Simulation summary

Compound	Symmetry	Case	Functional	Remark	Result	measured
Ag4SnBi	F-43m, #216	-	r²SCAN	-	unit-cell parameter a 7.982 Å; mass per unit volume 9.915 g/cm3; mean nearest-neighbour (NN) spacing 2.982 Å	-
Mn4P3	C2/m, #12	-	r²SCAN	-	unit-cell parameter a 12.77 Å; cell length b 3.315 Å; lattice parameter c 8.930 Å; mass per unit volume 5.617 g/cm3; mean nearest-neighbour (NN) spacing 2.326 Å; lattice angle β of the conventional cell 102.2 deg	-
Fe5Ge	P-3m1, #164	spins ferromagnetic	PBEsol	-	unit-cell parameter a 3.976 Å; lattice parameter c 4.878 Å; mass per unit volume 8.748 g/cm3; mean nearest-neighbour (NN) spacing 2.411 Å	-
Ru2TaVO8	Imm2, #44	+2.4% biaxial strain in the (010) plane	r²SCAN	-	unit-cell parameter a 6.766 Å; cell length b 6.571 Å; lattice parameter c 5.885 Å; mass per unit volume 7.134 g/cm3; mean nearest-neighbour (NN) spacing 1.933 Å; shortest center-to-vertex distance in the V coordination polyhedron 1.837 Å	-
RaCr2Bi2	I4/mmm	at 1 GPa	r²SCAN	-	unit-cell parameter a 4.844 Å; lattice parameter c 12.60 Å; mass per unit volume 8.403 g/cm3; mean nearest-neighbour (NN) spacing 3.024 Å; shortest center-to-vertex distance in the Ra coordination polyhedron 3.822 Å; maximum distance from Ra to its first-shell neighbors 3.973 Å	-
PdTeI2	P21/m, #11	-	r²SCAN+D3(BJ)	doubtful: this method may have relaxed the cell to another structure than the given one	unit-cell parameter a 7.005 Å; cell length b 4.027 Å; lattice parameter c 9.344 Å; mass per unit volume 6.580 g/cm3; mean nearest-neighbour (NN) spacing 2.787 Å; lattice angle β of the conventional cell 110.9 deg	-
NaLi2AcP2	P-3m1, #164	-	PBEsol	-	unit-cell parameter a 4.368 Å; lattice parameter c 7.176 Å; mass per unit volume 4.564 g/cm3; mean nearest-neighbour (NN) spacing 2.718 Å	-
C5H5Br3GaN	P21/c, #14	-	rVV10	-	unit-cell parameter a 6.664 Å; cell length b 16.08 Å; lattice parameter c 10.13 Å; mass per unit volume 2.671 g/cm3; mean nearest-neighbour (NN) spacing 1.421 Å; lattice angle β of the conventional cell 117.2 deg	a = 6.662, b = 16.146 Å (single crystal, 123 K, single-crystal X-ray diffraction, on the paper's own axes)
Sn5SSe3Te	I4mm, #107	at 1.5 GPa	r²SCAN	-	unit-cell parameter a 4.248 Å; lattice parameter c 30.30 Å; mass per unit volume 6.014 g/cm3; mean nearest-neighbour (NN) spacing 2.830 Å; shortest center-to-vertex distance in the Sn coordination polyhedron 2.683 Å; maximum distance from Sn to its first-shell neighbors 3.505 Å	-
Pd2CoNiSb8	P-1	+0.75% biaxial strain in the (001) plane	r²SCAN	-	unit-cell parameter a 6.394 Å; cell length b 6.452 Å; lattice parameter c 6.380 Å; mass per unit volume 8.234 g/cm3; mean nearest-neighbour (NN) spacing 2.574 Å; shortest center-to-vertex distance in the Sb coordination polyhedron 2.517 Å	-
ScTaPd6	P4/mmm, #123	-	r²SCAN	-	unit-cell parameter a 3.951 Å; lattice parameter c 7.930 Å; mass per unit volume 11.59 g/cm3; mean nearest-neighbour (NN) spacing 2.765 Å	-
LaAgO	P4/nmm, #129	-	r²SCAN	-	unit-cell parameter a 4.037 Å; lattice parameter c 7.846 Å; mass per unit volume 6.825 g/cm3; mean nearest-neighbour (NN) spacing 2.585 Å	-
Ir3Co	I4/mmm, #139	-	PBEsol	-	unit-cell parameter a 3.747 Å; lattice parameter c 7.517 Å; mass per unit volume 20.00 g/cm3; mean nearest-neighbour (NN) spacing 2.650 Å; shortest center-to-vertex distance in the Co coordination polyhedron 2.650 Å; maximum distance from Co to its first-shell neighbors 2.654 Å	-
Ir3Si	I4/mcm, #140	-	r²SCAN	-	unit-cell parameter a 5.254 Å; lattice parameter c 7.994 Å; mass per unit volume 18.21 g/cm3; mean nearest-neighbour (NN) spacing 2.472 Å; shortest center-to-vertex distance in the Si coordination polyhedron 2.421 Å; maximum distance from Si to its first-shell neighbors 2.627 Å	a = 5.222, c = 7.934 Å (SeTl type), density = 18.511 g/cm³ (X-ray)
Ba5Ga5Sn	P-6m2, #187	+3.6% biaxial strain in the (0001) plane	r²SCAN	-	unit-cell parameter a 6.213 Å; lattice parameter c 10.62 Å; mass per unit volume 5.398 g/cm3; mean nearest-neighbour (NN) spacing 3.117 Å; shortest center-to-vertex distance in the Ba coordination polyhedron 3.473 Å; maximum distance from Ba to its first-shell neighbors 4.365 Å	unstrained Ba5Ga5Sn (P-6m2): a = 5.995, c = 10.86 Å (diffraction)
monoclinic Pt3Si	-	-3% biaxial strain in the (100) plane	r²SCAN	-	unit-cell parameter a 7.791 Å; cell length b 7.625 Å; lattice parameter c 5.227 Å; mass per unit volume 17.41 g/cm3; mean nearest-neighbour (NN) spacing 2.367 Å; shortest center-to-vertex distance in the Si coordination polyhedron 2.320 Å	Pt3Si (C2/m): a = 7.724, b = 7.767, c = 5.39 Å (on the paper's own axes); unstrained Pt3Si (α, low-temperature, GePt3 type, C2/m): density = 17.56 g/cm³
CeGa	Cmcm	-	PBEsol	-	unit-cell parameter a 4.292 Å; cell length b 11.03 Å; lattice parameter c 4.073 Å; mass per unit volume 7.229 g/cm3; mean nearest-neighbour (NN) spacing 2.824 Å	a = 4.473, b = 11.339, c = 4.201 Å (on the paper's own axes)
TiMnGaC	P-6m2, #187	-	PBEsol	-	unit-cell parameter a 2.948 Å; lattice parameter c 12.57 Å; mass per unit volume 6.476 g/cm3; mean nearest-neighbour (NN) spacing 2.159 Å	-
Sr3Cu2Zn2As4	P-3m1, #164	+2.4% biaxial strain in the (0001) plane	r²SCAN	-	unit-cell parameter a 4.341 Å; lattice parameter c 15.61 Å; mass per unit volume 5.348 g/cm3; mean nearest-neighbour (NN) spacing 2.720 Å; shortest center-to-vertex distance in the Zn coordination polyhedron 2.570 Å; maximum distance from Zn to its first-shell neighbors 2.601 Å	-
Ag3Rh3Ir6Al4	Cm	at 4 GPa	r²SCAN	-	unit-cell parameter a 10.71 Å; cell length b 7.970 Å; lattice parameter c 7.198 Å; mass per unit volume 13.75 g/cm3; mean nearest-neighbour (NN) spacing 2.554 Å; shortest center-to-vertex distance in the Al coordination polyhedron 2.478 Å	-
AgHgSI	Pmma, #51	+1.6% biaxial strain in the (001) plane	r²SCAN	-	unit-cell parameter a 10.46 Å; cell length b 4.729 Å; lattice parameter c 9.743 Å; mass per unit volume 6.441 g/cm3; mean nearest-neighbour (NN) spacing 2.587 Å; shortest center-to-vertex distance in the S coordination polyhedron 2.395 Å	AgHgSI (Pmma): a = 10.159, b = 4.648, c = 9.849 Å (diffraction, on the paper's own axes); unstrained AgHgSI (low-temperature orthorhombic): density = 6.68 g/cm³ (X-ray density)
MoWO6	P4mm, #99	-	r²SCAN	-	unit-cell parameter a 5.296 Å; lattice parameter c 4.013 Å; mass per unit volume 5.545 g/cm3; mean nearest-neighbour (NN) spacing 1.811 Å	-
Ru2BiO6	P-31m, #162	-	r²SCAN	-	unit-cell parameter a 5.244 Å; lattice parameter c 4.752 Å; mass per unit volume 7.440 g/cm3; mean nearest-neighbour (NN) spacing 2.002 Å; shortest center-to-vertex distance in the O coordination polyhedron 1.957 Å; maximum distance from O to its first-shell neighbors 1.957 Å	-
C16H8N2	P-1, #2	at 1.5 GPa	HSE06+D3	-	unit-cell parameter a 3.676 Å; cell length b 8.114 Å; lattice parameter c 8.852 Å; mass per unit volume 1.532 g/cm3; mean nearest-neighbour (NN) spacing 1.167 Å; shortest center-to-vertex distance in the N coordination polyhedron 1.156 Å	C16H8N2 (P-1): a = 3.798, b = 8.391, c = 9.099 Å (103 K, X-ray diffraction, on the paper's own axes)